Simulation summary

r2SCAN gives hexagonal CdSe (remark: without LO-TO splitting) a top zone-centre optical mode of 184 1/cm.
PBEsol predicts that orthorhombic ZrO2 (space group Pca2_1, orthorhombic) has a calculated Eg^dir of 3.976 eV. Experimentally, ZrO2 (monoclinic, P21/c) has a smallest direct gap of 5.3 eV (electron energy loss spectroscopy).
PBE gives hexagonal Er3Mn3Co8B4 (space group P6/mmm, hexagonal) a length of lattice vector a of 5.048 Å and a unit-cell edge length c of 9.817 Å.
rSCAN gives ReNiBi (space group F-43m) (remark: doubtful) a volume of 19 Å^3/atom.